Simulation summary

compound & symmetry & system & theory & remark & result & lab value \\
\hline
GeAs$_2$S$_2$Te$_2$ & Imm2 & - & PBE & - & volumetric mass density 5.028 g/cm^3; mean nearest-neighbour distance 2.461 Å; length of lattice vector a 5.490 Å; cell length b 5.711 Å; lattice parameter c 11.41 Å; average As-site bond length (6 nearest neighbors) 2.830 Å & - \\
TiTa3Co8 & P-4m2 & - & PBEsol & - & volumetric mass density 12.19 g/cm^3; mean nearest-neighbour distance 2.464 Å; length of lattice vector a 4.678 Å; lattice parameter c 6.616 Å; average Ta-site bond length (16 nearest neighbors) 2.775 Å & - \\
Cr2HfCN2 & I4/mmm & - & PBE & not the ground state & volumetric mass density 8.650 g/cm^3; mean nearest-neighbour distance 2.052 Å; length of lattice vector a 3.124 Å; lattice parameter c 12.69 Å; average Cr-site bond length (6 nearest neighbors) 2.162 Å & - \\
MgS & F-43m & - & PBEsol & - & volumetric mass density 2.076 g/cm^3; mean nearest-neighbour distance 2.446 Å; length of lattice vector a 5.650 Å; smallest separation between any magnesium atom and another atom 2.446 Å & a = 5.62 Å (zincblende); MgS (cubic, Fm-3m): density 2.68 g/cm³ (298 K) \\
AlW & P4/mmm & - & PBE & - & volumetric mass density 11.26 g/cm^3; mean nearest-neighbour distance 2.717 Å; length of lattice vector a 2.717 Å; lattice parameter c 4.211 Å; average W-site bond length (12 nearest neighbors) 2.806 Å & - \\
GaZn$_5$ & R32 & - & PBE & - & volumetric mass density 6.685 g/cm^3; mean nearest-neighbour distance 2.615 Å; length of lattice vector a 4.516 Å; lattice parameter c 16.73 Å; average Ga-site bond length (6 nearest neighbors) 2.644 Å & - \\
GaB$_3$N$_3$As & Pmm2 & - & r2SCAN+D3(BJ) & - & volumetric mass density 3.718 g/cm^3; mean nearest-neighbour distance 1.558 Å; length of lattice vector a 2.839 Å; cell length b 6.747 Å; lattice parameter c 5.109 Å; average Ga-site bond length (3 nearest neighbors) 1.827 Å & - \\
TlCl (thallium chloride) & Fm$\bar{3}$m & - & PBE & - & volumetric mass density 5.731 g/cm^3; mean nearest-neighbour distance 3.263 Å; length of lattice vector a 6.526 Å; average Tl-site bond length (6 nearest neighbors) 3.263 Å & density 6.37 g/cm³ (NaCl structure); TlCl (Fm-3m): a = 6.3 Å (film) \\
TiCd$_2$O$_4$ & Pbam & - & PBE & - & volumetric mass density 6.473 g/cm^3; mean nearest-neighbour distance 2.070 Å; length of lattice vector a 5.500 Å; cell length b 10.19 Å; lattice parameter c 3.083 Å; average Ti-site bond length (6 nearest neighbors) 2.003 Å & - \\
Mo9PtTiCu & P4mm & - & PBEsol & - & volumetric mass density 10.75 g/cm^3; mean nearest-neighbour distance 2.702 Å; length of lattice vector a 3.821 Å; lattice parameter c 12.39 Å; average Ti-site bond length (12 nearest neighbors) 2.859 Å & - \\
GeBi$_3$SbSe$_7$ & P3m1 & - & rev-vdW-DF2 & - & volumetric mass density 6.913 g/cm^3; mean nearest-neighbour distance 2.866 Å; length of lattice vector a 4.113 Å; lattice parameter c 22.54 Å; mean distance between the Se site and its first-shell neighbors 2.935 Å & - \\
VNb$_2$ScB$_4$ & P1 & - & PBE & - & volumetric mass density 6.002 g/cm^3; mean nearest-neighbour distance 2.092 Å & - \\
cubic barium zirconate & Pm$\bar{3}$m & (110) in-plane biaxial strain of +0.8% & PBE & - & volumetric mass density 5.978 g/cm^3; mean nearest-neighbour distance 2.295 Å; distance from barium to the closest atom in its first coordination shell 2.980 Å; maximum distance from Ba to its first-shell neighbors 3.019 Å; strain perpendicular to the (110) plane -0.526 % & unstrained BaZrO3 (cubic, Pm-3m): density 6.26 g/cm³ (theoretical (X-ray) density) \\
YGaIn$_2$N$_4$ & Cm & - & PBE & - & volumetric mass density 5.941 g/cm^3; mean nearest-neighbour distance 2.085 Å; length of lattice vector a 12.92 Å; cell length b 3.545 Å; lattice parameter c 6.129 Å; conventional unit-cell parameter β 117.7 deg & - \\
In$_2$BAlAs$_4$ & P3m1 & - & PBEsol & - & volumetric mass density 5.096 g/cm^3; mean nearest-neighbour distance 2.388 Å; length of lattice vector a 3.985 Å; lattice parameter c 13.44 Å; average B-site bond length (4 nearest neighbors) 2.312 Å & - \\
SbF$_4$I & P4/nmm & - & PBE+D3(BJ) & - & volumetric mass density 4.563 g/cm^3; mean nearest-neighbour distance 2.138 Å; length of lattice vector a 6.615 Å; lattice parameter c 5.400 Å; average Sb-site bond length (4 nearest neighbors) 1.902 Å & - \\